Computed values

Compound & Space group & Theory & Result & experiment \\
\hline
ScNi$_{3}$Cu$_{2}$ & P6/mmm & DFT (r2SCAN) & real part of the dielectric constant at a wavelength of 633 nm -9.7; imaginary part of the relative permittivity at 633 nm 17 & - \\
NiSc2GeO6 & R3 & r2SCAN+U shifted to the HSE06 gap & real part of the refractive index at 589 nm with the electric field perpendicular to c 2.05; refractive index n in the crystallographic c direction at λ = 589 nm 2.00 & - \\
Fe$_{2}$Rh$_{2}$Pt$_{5}$ & Fmmm & DFT (r2SCAN) & bulk modulus 243 GPa & - \\
SrNi$_{4}$Ge$_{4}$ & I4/m & DFT (r2SCAN) & reflectivity for light of wavelength 450 nm 50 %; reflectivity for light of wavelength 550 nm 57 %; reflectivity for light of wavelength 633 nm 59 %; reflectivity for light of wavelength 650 nm 59 % & - \\
CsBaB$_{3}$O$_{6}$ & P321 & DFT (r2SCAN) & bulk-to-shear modulus ratio 2.54; longitudinal sound velocity 3.96 km s⁻¹; transverse sound velocity 2.01 km s⁻¹; Debye sound velocity v$_{D}$ 2.26 km s⁻¹; θ$_{D}$ 269 K; minimum phonon thermal conductivity 0.72 W m⁻¹ K⁻¹ & - \\
Y10Sn3Te3 & P-62m & DFT (r2SCAN) & Sn magnetic moment -0.04 Bohr magnetons & - \\
Y3Sc2S7 & Cm & DFT (r2SCAN) & ρ × λ (worst axis) 382 ×10⁻¹⁶ Ω m² & - \\
Zr$_{3}$Al$_{2}$N & P4$_{1}$32 & DFT (r2SCAN) & density of states at the Fermi level 0.45 per eV per atom & - \\
Nb$_{3}$SCl$_{7}$ & P3m1 & r2SCAN+rVV10 & E$_{f}$ -1.66 eV atom⁻¹ & - \\
Li$_{2}$MoOF$_{5}$ & Cm & r2SCAN+U & average spin moment per Mo atom including induced moments 1 Bohr magnetons & - \\
NdRuSi$_{2}$ & P2$_{1}$/m & DFT (r2SCAN) & second-order elastic constant C$_{46}$ -3.8 GPa & - \\
Ba$_{6}$AuP$_{3}$ & P2$_{1}$/m & r2SCAN+rVV10 & electron effective mass m$_{e}$* at 9° to [101] 0.51 m_0; electron effective mass m$_{e}$* along the b direction 0.89 m_0; electron effective mass m$_{e}$* at 12° to [10$\bar{1}$] 2.1 m_0 & - \\
La$_{2}$Rh$_{5}$Ga$_{4}$ & Fmmm & DFT (r2SCAN) & interband contribution to ε$_{2}$ at 0.5 eV 87; interband contribution to ε$_{2}$ at 0.75 eV 73; interband contribution to ε$_{2}$ at 1 eV 35; interband contribution to ε$_{2}$ at 1.25 eV 25; interband contribution to ε$_{2}$ at 1.5 eV 20; interband contribution to ε$_{2}$ at 2 eV 16 & - \\
La2RuB10 & Pbam & DFT (r2SCAN) & Ru NQCC (absolute value) 48.6 MHz; frequency of the uppermost Ru NQR line 14.3 MHz & - \\
Rb$_{4}$LiI$_{5}$ & R$\bar{3}$m & r2SCAN+rVV10 & lithium electric field gradient (V$_{zz}$) 0.042 ×10²¹ V/m²; asymmetry parameter of the electric field gradient at Li 0.00; Li NQCC (absolute value) 0.040 MHz; frequency of the uppermost Li NQR line 0.020 MHz & - \\
Ti$_{3}$NbC$_{2}$ & R$\bar{3}$m & DFT (r2SCAN) & unscreened plasma energy of the conduction electrons 3.81 eV; lowest principal unscreened plasma frequency 3.69 eV; first (lowest) plasmon energy 18.29 eV; opaque-surface solar absorptance α$_{sol}$ 46 %; visible light transmittance of a 10 nm film 27 %; hyperbolic window width 0.00 eV & - \\
I2BrCl & Cmc21 & r2SCAN+rVV10 & computed E$_{g}$ (direct) 2.07 eV; computed energy gap including spin-orbit interaction 1.74 eV & - \\
LaPdSn$_{5}$ & P4/mmm & DFT (r2SCAN) & mean Bader effective charge Q$_{B}$ of La 1.37 e; mean Bader effective charge Q$_{B}$ of Pd -0.67 e; mean Bader effective charge Q$_{B}$ of Sn -0.14 e & - \\
C2S & P2$_{1}$/m & DFT (r2SCAN) & shear modulus 42.1 GPa; modulus of elasticity 112 GPa; transverse contraction ratio 0.33; density 3.12 g/cm^3; bulk modulus −V(∂P/∂V) 102 GPa; universal anisotropy index A^U 3.5 & Ca2SiO4 (P21/c): bulk modulus = 103 GPa (powder); Ca2SiO4 (phase not stated): Young's modulus = 140 GPa; Ca2SiO4 (β, P21/c): density = 3.27 g/cm³ (298 K) \\
MgCoFe4O8 & R3m & r2SCAN+U & second-order elastic constant C$_{11}$ 301 GPa; second-order elastic constant C$_{12}$ 132 GPa; second-order elastic constant C$_{13}$ 118 GPa; second-order elastic constant C$_{33}$ 301 GPa; second-order elastic constant C$_{44}$ 65.8 GPa; second-order elastic constant C$_{14}$ 18.4 GPa & - \\
K$_{2}$LiVBr$_{6}$ & C2/m & r2SCAN+U+rVV10 & VB1–VB2 splitting in the spin channel of the VBM 0.01 eV & - \\
Ni$_{2}$AlGe$_{3}$ & C222$_{1}$ & DFT (r2SCAN) & volume per atom 14.3 Å^3/atom & - \\
FeSb(PO$_{4}$)$_{2}$ & P2$_{1}$/m & hybrid DFT (HSE06) & computed E$_{g}$ (direct) 2.94 eV; computed energy gap including spin-orbit interaction 2.91 eV & - \\
Y$_{2}$ScIn$_{3}$Te$_{6}$ & C2/m & r2SCAN+rVV10 & E$_{f}$ -1.09 eV atom⁻¹ & - \\
NaNiFeF$_{6}$ & P$\bar{3}$1c & hybrid DFT (HSE06) & largest magnitude of the magnetisation integrated over one Fe-centred atomic sphere 4.13 Bohr magnetons; largest magnitude of the magnetisation integrated over one Ni-centred atomic sphere 1.76 Bohr magnetons; largest magnitude of the magnetisation integrated over one F-centred atomic sphere 0.12 Bohr magnetons & - \\
Mn$_{2}$Pt$_{5}$Zn & Pbam & DFT (r2SCAN) & 3d-projected local density of states at the Fermi level per eV per manganese atom 0.16; 5d-projected local density of states at the Fermi level per eV per platinum atom 0.43; 3d-projected local density of states at the Fermi level per eV per zinc atom 0.008 & - \\
BaCa$_{2}$LaAu$_{4}$ & R$\bar{3}$m & DFT (r2SCAN) & interband contribution to ε$_{2}$ at 3 eV 6.5; interband contribution to ε$_{2}$ at 5 eV 6.1 & - \\
Sr$_{2}$ScUO$_{6}$ & P2$_{1}$/c & r2SCAN+U shifted to the HSE06 gap & direct absorption edge (α = 1 μm⁻¹) 5.54 eV; computed blueshift of the absorption onset from the bandgap 1.64 eV; direct absorption edge (α = 10 μm⁻¹) 5.68 eV; α$_{dir}$(589 nm) 0.00 per μm; ideal solar cell efficiency for a 0.5 μm thick absorber with direct absorption only 0.0 % & - \\
La$_{4}$PtAu & P2$_{1}$/m & DFT (r2SCAN) & second-order elastic constant C$_{46}$ -4.3 GPa & - \\
RbNpWO6 & Imma & DFT (r2SCAN) & distance between the nearest tungsten and oxygen atoms 1.91 Å; distance between the nearest neptunium and oxygen atoms 2.10 Å; distance between the nearest rubidium and oxygen atoms 3.29 Å & - \\
Na5InI6 & C2/m & r2SCAN+rVV10 & electron occupation of the 5s subshell per indium atom 2.0; occupied In 5s band centre relative to the VBM -2.65 eV; electron occupation of the 5p subshell per indium atom 1.1; electron occupation of the 5p subshell per iodine atom 5.6; occupied I 5p band centre relative to the VBM -2.19 eV & - \\
Sr$_{2}$AgSi & P2$_{1}$/m & DFT (r2SCAN) & electron occupation of the 4d subshell per silver atom 9.9; occupied Ag 4d band center relative to the Fermi level -5.09 eV; electron occupation of the 3p subshell per silicon atom 4.1; occupied Si 3p band center relative to the Fermi level -1.54 eV & - \\